Computed values

PBEsol predicts that HfNb2 [P-3m1] (remark: without LO-TO splitting) has an ω_max(Γ) of 190 1/cm.
HSE06@PBE predicts that CaGaGeH [P3m1] has a computed minimum direct band gap of 1.338 eV.
PBEsol gives In substituting for Mg in ilmenite-type MgSnO3 [R-3] (1 in 8) a computed width of the largest electronic gap close to EF of 2.283 eV and a computed gap between the highest occupied and lowest unoccupied levels of 0.000 eV. In the lab, MgSnO3 (phase not stated) shows an optical gap of 3.38 eV (film, direct allowed, spray-deposited from 1:1 Mg:Sn solution, annealed at 500 C, Tauc plot).
PBE gives rhombohedral Ni3S2(10-11) surface (4.1 Å film) a computed bandgap of 0.0 eV. In the lab, bulk Ni3S2 (R32) shows a band gap of 0 eV (a metal, no gap).
PBEsol gives Sc3In2N5 [C2/m] an average volume per atom of 12 Å³/atom.
PBE+D3 predicts that As2Ga6PSb3 [Cm] (remark: doubtful: it includes the strain energy of another functional's geometry) has a formation energy per atom of -0.2 eV per atom.
PBEsol gives Ge on the P site (next to 1 Al and 3 In) in CuPt-ordered In0.5Al0.5P [R3m] (under -2.4% of biaxial strain in the (0001) plane ({111} on the underlying cubic axes), 12.5% Ge) an a of 3.913 Å, a c lattice constant of 20.32 Å, an average distance from the dopant site to its 4 nearest neighbors of 2.502 Å and an atomic volume change ΔΩ/Ω0 of 1.881 %.
rev-vdW-DF2 gives β-Ge3N4(0001) surface [P6_3/m] (7.8 Å film) an electron affinity (EA) of 5.6 eV.
MACE-MPA-0 (machine-learned potential) gives Al3RhRu2 [P-3m1] a formation energy referenced to the Pm-3m phases of RuAl and RhAl of -33.57 meV atom⁻¹.
optB88-vdW gives a freestanding sheet of S2Se2SnZr [Pm] (1 layer) (remark: doubtful: it includes the strain energy of another functional's geometry) a formation energy per atom of -0.9 eV per atom.
r2SCAN gives GaBP2 [R3m] an electron effective mass of 0.31 m₀.
WC predicts that AlBr4Cs(001) surface [Pnma] (5.1 Å film) has an electron affinity (EA) of 1.7 eV.
PBEsol gives ordered Mg0.4Hg0.4Zn0.2Te(010) surface [Cm] (4.5 Å film) a mean nearest-neighbour distance of 2.670 Å, a z_max − z_min of the slab's atomic positions of 3.164 Å and a shortest interatomic contact of 2.553 Å.
r2SCAN+D3(BJ) gives a freestanding sheet of AlClO [Pmmn] (3 layers) an electron affinity (EA) of 1.4 eV.
r2SCAN gives the (010) surface of PtPdSi2 [Pmn21] (5.5 Å film) a computed bandgap of 0.0 eV.
PBEsol gives a neutral Sr vacancy defect in CaSiSr [Pnma] (24-atom cell, from the pure elements) (remark: doubtful) a defect formation enthalpy ΔHf of 2.8 eV.
PBEsol+D3(BJ) gives Si on the Al site (next to 3 As and 1 Sb) in Al3AsPSb [P3m1] (3.7% Si) a computed gap between the highest occupied and lowest unoccupied levels of 0.000 eV.
rev-vdW-DF2 gives a freestanding sheet of C2FeN2Te2 [C2/m] (1 layer) an electron affinity (EA) of 3.7 eV.
HSE06@PBE predicts that zinc blende AsGa(110) surface [F-43m] (6.1 Å film) has an ionization potential of 5.4 eV. As measured, it has an ionisation energy of 5.47 eV ((110) face).
r2SCAN+rVV10 predicts that the (010) surface of Ta3Mo2 [Fmmm] (4.6 Å film) (remark: doubtful: it includes the strain energy of another functional's geometry) has a surface energy per unit area of 3.0 J m-2.
PBE predicts that C2SiZr(11-20) surface [R3m] (9.9 Å film) has an ionization potential of 3.6 eV.
PBE0@PBE predicts that AlB2N3(100) surface [I-4m2] (8.2 Å film) has an electron affinity (EA) of 3.2 eV.
r2SCAN gives Ge2PtZr(100) surface [Pmn2_1] (6.1 Å film) a surface energy per unit area of 1.3 J m-2.
HSEsol gives O7ScSi2Y [C2] a computed width of the largest electronic gap close to EF of 6.609 eV and a computed gap between the highest occupied and lowest unoccupied levels of 6.609 eV.